{"formula": "Ti3Mn3Sn2", "sg": "P-6m2", "case": "+1% uniaxial strain along [0001]", "xc": "revPBE", "remark": "doubtful", "DOS within ~0.2 eV of EF [states/eV per atom]": 1.222, "spin polarization near EF [%]": -25.35, "largest atomic spin magnetic moment [Bohr magnetons]": 2.812}
{"formula": "Ge5N8Si", "sg": "Pm", "xc": "PBEsol", "average volume per atom [Å³ per atom]": 12.2}
{"formula": "Sn3Ge", "sg": "P-4m2", "case": "-0.8% biaxial strain in the (001) plane", "xc": "PW91", "lowest q = 0 optical phonon frequency ν_opt (minus sign if imaginary) [cm⁻¹]": 41.70}
{"formula": "Co3F8Zn", "sg": "P2/m", "case": "uniaxial strain ε = -3% along [010]", "xc": "PBE", "average volume per atom [Å³ per atom]": 12.0}
{"formula": "CrCuO6V2", "sg": "C2", "xc": "r2SCAN", "total magnetic moment per atom [Bohr magnetons per atom]": 0.59}
{"formula": "As2CrKS7", "sg": "C2", "case": "+1.6% equibiaxial strain in (001)", "xc": "PBEsol", "length of lattice vector a [angstrom]": 9.001, "b-axis lattice constant [angstrom]": 9.954, "c-axis length [angstrom]": 6.283, "crystal density [g/cm3]": 2.777, "mean NN distance [angstrom]": 2.308, "distance from sulfur to the closest atom in its first coordination shell [angstrom]": 2.170}
{"formula": "As5Ga3In2", "sg": "R3m", "case": "+1% equibiaxial strain in (0001)", "xc": "PBEsol", "length of lattice vector a [angstrom]": 4.166, "c-axis length [angstrom]": 50.41, "crystal density [g/cm3]": 5.348, "mean NN distance [angstrom]": 2.493, "distance from indium to the closest atom in its first coordination shell [angstrom]": 2.591, "longest In–neighbour distance in the first coordination sphere [angstrom]": 2.634}
{"formula": "Sb2SeTe2", "sg": "C2/m", "xc": "PET-OMat-S+D3(BJ) (machine-learned potential)", "average volume per atom [Å³ per atom]": 29.3, "expt.": "Sb2SeTe2 (R-3m): volume 30.32 Å³/atom (302 K, diffraction)"}
{"formula": "GeSi", "sg": "Iba2", "xc": "PBEsol", "average volume per atom [Å³ per atom]": 19.3}
{"formula": "tin monoxide (SnO)", "case": "sheet, biaxial in-plane strain ε = +0.5%", "xc": "LDA", "CBM depth below vacuum [eV]": 3.31}
{"formula": "O4TeZn", "sg": "F-43m", "xc": "PBE", "average volume per atom [Å³ per atom]": 27.9}
{"formula": "CaO6SrTi2", "sg": "Cmcm", "case": "under biaxial strain of -2.25% in the (010) plane, other dimensions fixed", "xc": "PBEsol", "mean NN distance [angstrom]": 2.031, "distance from titanium to the closest atom in its first coordination shell [angstrom]": 1.923, "longest Ti–neighbour distance in the first coordination sphere [angstrom]": 1.937}
{"formula": "cuprite cuprous oxide", "case": "uniaxial strain ε = +2% along [110]", "xc": "PBEsol", "directionally averaged hole effective mass (harmonic mean) [m_e]": 0.356, "ΔE vs. the undeformed cell [meV per atom]": 0.144, "tension-positive uniaxial stress [GPa]": 0.176, "expt.": "unstrained Cu2O (Pn-3m): hole mass 0.56 m_e"}
{"formula": "AsIn4N3", "sg": "P-43m", "case": "uniaxial strain ε = +0.75% along [111]", "xc": "GFN1-xTB (tight binding)", "ΔE vs. the undeformed cell [meV per atom]": 0.149, "tension-positive uniaxial stress [GPa]": 0.326}
{"formula": "C2GaNb", "sg": "P6_3mc", "case": "+3% equibiaxial strain in (11-20)", "xc": "LAK", "electron effective mass [m_e]": 0.29}
{"formula": "tetragonal iron telluride", "sg": "P4/nmm", "xc": "rSCAN", "remark": "doubtful: it includes the strain energy of another functional's geometry", "enthalpy of formation [eV per atom]": -0.03}